Simulation summary

crystal; space group; case; theory; cell volume per atom [Å³/atom]; measured
TiPdGe; F-43m; +0.75% biaxial strain in the (110) plane; HSE06; 17.3; unstrained TiPdGe (P-62m): volume 15.52 Å³/atom (293 K, diffraction)